Computed values

| Formula | Symmetry | System | Method | Remark | Result | expt. |
|---|---|---|---|---|---|---|
| tetragonal yttrium aluminum oxide (YAlO<sub>3</sub>) | I4/mcm, tetragonal | - | PBE | - | atomic volume 10.3 A^3/atom | YAlO3 (P63/mmc): volume 12.34 Å³/atom (diffraction) |
| rhombohedral Sb<sub>2</sub>Te<sub>3</sub> | R-3m, rhombohedral | at 6 GPa | PBE+D3(BJ) | - | lattice parameter a 4.128 Å; unit-cell parameter c 28.82 Å; density ρ 7.338 g/cm³; mean nearest-neighbour distance 2.967 Å; minimum distance from Sb to its nearest neighbors 2.944 Å; largest Sb–ligand distance in the first coordination shell 3.061 Å | Sb2Te3 (hexagonal, R-3m) at ambient pressure: a = 4.25, c = 30.48 Å; Sb2Te3 (rhombohedral, R-3m) at ambient pressure: density 6.52 g/cm³ (298 K) |
| orthorhombic indium gallium phosphide (In<sub>2</sub>GaP<sub>3</sub>) | Imm2, orthorhombic | - | r²SCAN | without LO-TO splitting | highest optical phonon frequency at Γ 365 1/cm | - |
| hexagonal Mg-Sc compound MgSc<sub>7</sub> | P-6m2, hexagonal | -1.2% biaxial strain in the (0001) plane | LAK | - | DOS within ~0.2 eV of E<sub>F</sub> 1.692 states/eV per atom | - |
| HfTiN2 | P-6m2 | - | PBE | - | DOS within ~0.2 eV of E<sub>F</sub> 0.282 states/eV per atom; avg. Fermi velocity v<sub>F</sub> 3.999 10⁵ m/s | - |
| trigonal scandium indium nitride (ScInN<sub>2</sub>) | P3m1, trigonal | - | HSE06 | - | calculated energy gap 2.51 eV | - |
| Cu2SSe | P-6m2 | - | PBE | - | DOS within ~0.2 eV of E<sub>F</sub> 0.722 states/eV per atom; avg. Fermi velocity v<sub>F</sub> 4.388 10⁵ m/s | - |
| orthorhombic Mn-Fe-Pt-Ni compound MnFePtNi | Pmmm, orthorhombic | -1.5% uniaxial strain along [100] | PBE | - | magnetization M 1.82 μB per atom | - |
| hexagonal hafnium vanadium nitride (HfVN<sub>2</sub>) | P-6m2, hexagonal | on the lattice of HfTiN2 | PBE | - | calculated energy gap 0.00 eV | - |
| monoclinic yttrium scandium aluminum nitride (YSc<sub>3</sub>AlN<sub>5</sub>) | Cm, monoclinic | - | PBEsol | - | minimum distance from N to its nearest neighbors 2.049 Å | - |
| Ba2TiTaO6 | P4/mmm | -1% biaxial strain in the (110) plane | PBE | - | DOS within ~0.2 eV of E<sub>F</sub> 0.248 states/eV per atom; elastic strain energy 2.932 meV/atom; average in-plane stress (σ<sub>xx</sub> + σ<sub>yy</sub>)/2 (tensile > 0) -3.462 GPa | - |
| monoclinic potassium cobalt selenide (KCoSe<sub>2</sub>) | C2/c, monoclinic | - | PBEsol | not the ground state | E<sub>f</sub> -0.57 eV per atom | - |
| cubic K<sub>2</sub>SnBr<sub>6</sub> | Fm-3m, cubic | - | PET-OMAD-S (machine-learned potential) | - | atomic volume 32.4 A^3/atom | - |
| tetragonal Bi<sub>2</sub>O<sub>2</sub>Se | I4/mmm, tetragonal | - | GW (G0W0@PBE) | - | calculated minimum direct energy gap 1.832 eV | - |
| rhombohedral InBSb<sub>2</sub> | R3m, rhombohedral | at 1.5 GPa | PBEsol | - | atomic volume 24.6 A^3/atom | - |
| monoclinic GeSi<sub>2</sub> | C2/m, monoclinic | +1.5% biaxial strain in the (001) plane | PET-MAD-S 1.6 (machine-learned potential) | without LO-TO splitting | highest optical phonon frequency at Γ 485 1/cm | - |
| monoclinic Na<sub>2</sub>Cu<sub>2</sub>TeO<sub>6</sub> | C2/m, monoclinic | +1.5% uniaxial strain along [001] | PBEsol | - | largest local spin magnetic moment μ<sub>spin</sub> 0.543 Bohr magnetons; elastic strain energy 0.814 meV/atom; axial stress under uniaxial loading (tensile positive) 1.404 GPa | - |
| trigonal TiMoSTe<sub>3</sub> | P3m1, trigonal | - | rev-vdW-DF2 | - | E<sub>f</sub> -0.63 eV per atom | - |
| orthorhombic Ta<sub>2</sub>SiGe | Pmmm, orthorhombic | at 3 GPa | PBE | - | atomic volume 16.2 A^3/atom | - |
| InGaAl2Se6 | R3 | - | HSE06@PBE | - | calculated energy gap 0.96 eV | - |
| rhombohedral InGaAl2S6 | R3, #146 | - | PBEsol | - | electron effective mass 0.15 mₑ | - |
| h-WO<sub>3</sub> | P6/mmm, hexagonal | at 1.5 GPa | PBEsol | - | lattice parameter a 7.386 Å; unit-cell parameter c 3.800 Å; density ρ 6.433 g/cm³; mean nearest-neighbour distance 1.901 Å; minimum distance from W to its nearest neighbors 1.900 Å; largest W–ligand distance in the first coordination shell 1.903 Å | WO3 (P6/mmm) at ambient pressure: a = 7.298, c = 3.899 Å (powder, diffraction); WO3 (monoclinic, P21/c) at ambient pressure: density 7.2 g/cm³ |
| monoclinic ZnC<sub>2</sub>Se<sub>2</sub> | Pc, monoclinic | +1.2% biaxial strain in the (010) plane | PBEsol | - | atomic volume 15.3 A^3/atom | - |
| tetragonal Pb1 S4 Si1 | P-4m2 | - | PBE+D3(BJ) | without LO-TO splitting | highest optical phonon frequency at Γ 558 1/cm | - |